antifluorite Rb2Se (Fm-3m), (111) surface, 4.6 Å film / HSE06@PBE / electron affinity 1.20 eV
InGaNSb(11-20) surface (R3m), 7.8 Å thick film / DFT-PBE / electron affinity 4.17 eV
Na2CdSnTe4(100) surface (I-42m), 8.2 Å thick film / HSE06@PBE / electron affinity 4.23 eV
PdSeS(010) surface (Pca2_1), 11.4 Å thick film / DFT-PBEsol / electron affinity 4.42 eV
AlScGaN3 (I4mm), (110) surface, 6.5 Å film / DFT-PBEsol / electron affinity 2.69 eV
SnGe3I8 (R-3m), 2D slab, 1L / DFT (LDA) / electron affinity 3.85 eV
α-quartz silicon dioxide(0001) surface, 12.7 Å thick film / DFT-PBE / electron affinity 4.67 eV; vs measured: SiO2 (phase not stated): electron affinity = 0.9 eV
high-temperature clinoenstatite (magnesium metasilicate) (C2/c), (001) face, 9.9 Å thick film / DFT-PBE / electron affinity 3.17 eV
orthorhombic germanium monoselenide, 2D slab, 1L / HSE06@PBE / electron affinity 3.19 eV; vs measured: GeSe (Pnma): electron affinity = 4.27 eV (ionisation energy less the band gap)
GeSb2Se2Te2 (R3m), sheet, 1 layer / rev-vdW-DF2 (remark: doubtful) / electron affinity 5.27 eV
gallium germanium telluride (GaGeTe), 2D slab / MS2 / electron affinity 4.17 eV
Pb6S3Se2Te(100) surface (C2/m), 19.2 Å thick film / DFT-PBE / electron affinity 4.00 eV
BN, Si substituting for B in a sheet, 25% Si / revPBE+D3(BJ) (remark: doubtful) / electron affinity 3.47 eV
wurtzite ZnS (P63mc), (10-10) surface, 9.8 Å film / WC / electron affinity 3.43 eV; vs measured: ZnS (phase not stated): electron affinity = 3.9 eV (300 K)
Sc2CS (P3m1), (11-20) surface, 5.6 Å film / DFT-PBEsol / electron affinity 2.49 eV
Ge2STe (Cm), (010) surface, 12.1 Å film / revPBE / electron affinity 3.79 eV